DFT results

## SnCN$_{2}$ (R$\bar{3}$m, rhombohedral)
PBE results
calculated band gap: 0.57 eV

## ordered Cs$_{0.25}$K$_{0.75}$H (Pm$\bar{3}$m, cubic)
HSE06@PBE results
calculated band gap: 3.52 eV

## rock-salt CaSe (Fm$\bar{3}$m, cubic)
PBEsol results
calculated band gap: 1.87 eV
experiment: band gap = 3.85 eV (NaCl structure, 2 K, indirect, X-Gamma)

## CoAs (P6$_{3}$/mmc, hexagonal)
WC+SOC results
calculated band gap: 0.00 eV
experiment: CoAs (Pnma): band gap = 0 eV (metallic, no gap)

## ordered Sc$_{0.5}$Al$_{0.5}$N (P$\bar{4}$m2, tetragonal)
GW (G0W0 from PBE) results
calculated band gap: 3.16 eV

## HfV$_{3}$CN$_{3}$ (P4mm, tetragonal), at the lattice parameters of Ti$_{3}$HfCN$_{3}$
PBEsol results
calculated band gap: 0.00 eV

## Al$_{2}$GaP$_{2}$As (I$\bar{4}$m2, tetragonal)
HSE06@PBE results
calculated band gap: 2.21 eV

## rock-salt SnAs (Fm$\bar{3}$m, cubic), at a pressure of 3 GPa
PBEsol results
calculated band gap: 0.00 eV

## Pt$_{4}$Lu$_{3}$YSb$_{4}$ (P$\bar{4}$3m, cubic)
PBEsol results
remark: doubtful: the gap is so narrow that the bands may be crossed or inverted
calculated band gap: 0.06 eV

## diamond cubic Si (Fd-3m)
WC results
calculated band gap: 0.49 eV
experiment: band gap = 1.17 eV (diamond cubic, 0 K, photoluminescence)

## φ-AgIn2 (I4/mcm)
PBE results
calculated band gap: 0.00 eV
experiment: band gap = 0 eV (C16, a metal, no gap)

## Si2N2O (Cmc21), at 3 GPa
PBE0 results
calculated band gap: 7.50 eV

## α-GeTe (R3m, rhombohedral), biaxial ε$_{∥}$ = -2.4%, (0001) plane
B3PW91 results
calculated band gap: 0.93 eV
experiment: unstrained GeTe (R3m): optical gap = 0.8 eV (crystalline, approximate absorption edge, probably Burstein-shifted above the true gap)

## wurtzite ZnS (P63mc)
LDA results
calculated band gap: 2.05 eV
experiment: band gap = 3.91 eV (2H, 2 K, gap at Gamma)

## Zn$_{2}$SrSb$_{2}$ (P$\bar{3}$m1, trigonal), at the lattice parameters of CaZn$_{2}$Sb$_{2}$
PBEsol results
calculated band gap: 0.00 eV
experiment: unstrained Zn2SrSb2 (P-3m1): band gap = 0.27 eV (polycrystal, thermal gap from the Seebeck maximum)

## rock-salt BaS (Fm$\bar{3}$m, cubic), biaxial ε$_{∥}$ = +1%, (001) plane
r2SCAN results
calculated band gap: 2.57 eV
experiment: unstrained BaS (Fm-3m): band gap = 3.78 eV

## TiMoC (R3m), on the lattice of WMoC
PBEsol results
calculated band gap: 0.00 eV

## In2AlP3 (P3m1)
PBE0 results
calculated band gap: 2.70 eV

## Co$_{2}$RhMo (P4/mmm, tetragonal)
PBEsol results
calculated band gap: 0.00 eV

## hcp Hf, at a pressure of 4 GPa
PBE results
calculated band gap: 0.00 eV
experiment: Hf (P63/mmc) at ambient pressure: band gap = 0 eV (a metal, no gap)

## Ti$_{2}$CAs (R$\bar{3}$m, rhombohedral)
LDA results
calculated band gap: 0.00 eV

## Ca$_{2}$NH (R$\bar{3}$m, rhombohedral)
HSE06@PBE results
calculated band gap: 3.21 eV

## fluorite-type HgF$_{2}$, at a pressure of 3 GPa
PBE0@PBE results
calculated band gap: 3.73 eV

## KInS2 (R-3m)
PBEsol results
calculated band gap: 1.94 eV

## Al (Fm-3m), +1.5% biaxial strain in the (001) plane
PBEsol results
calculated band gap: 0.00 eV
experiment: unstrained Al (Fm-3m): band gap = 0 eV (a metal, no gap)

## ordered Sn$_{0.5}$Si$_{0.5}$O$_{2}$ (Cmmm, orthorhombic)
LDA results
calculated band gap: 2.10 eV

## zinc-blende AlAs, at a pressure of 2 GPa
HSE06 results
calculated band gap: 2.08 eV
experiment: AlAs (F-43m) at ambient pressure: band gap = 2.16 eV (approximate)

## fcc Au, biaxially strained by +3% in the (110) plane, cell otherwise fixed
BLYP results
calculated band gap: 0.00 eV
experiment: unstrained Au (Fm-3m): band gap = 0 eV (a metal, no gap)

## cubic BP, biaxial ε$_{∥}$ = -1.5%, (001) plane
GW (G0W0 from PBE) results
calculated band gap: 1.71 eV
experiment: unstrained BP (F-43m): band gap = 2.0 eV (300 K)

## TiGe (P6$_{3}$mc, hexagonal), at the lattice parameters of SnGe
r2SCAN results
calculated band gap: 0.73 eV

## InCu$_{2}$Au (P3m1, trigonal), at the lattice parameters of AuAg$_{2}$In
r2SCAN results
calculated band gap: 0.00 eV

## beta-AgI, at a pressure of 1 GPa
PBEsol+D3 results
calculated band gap: 1.57 eV
experiment: AgI (wurtzite, P63mc) at ambient pressure: band gap = 2.8 eV (300 K)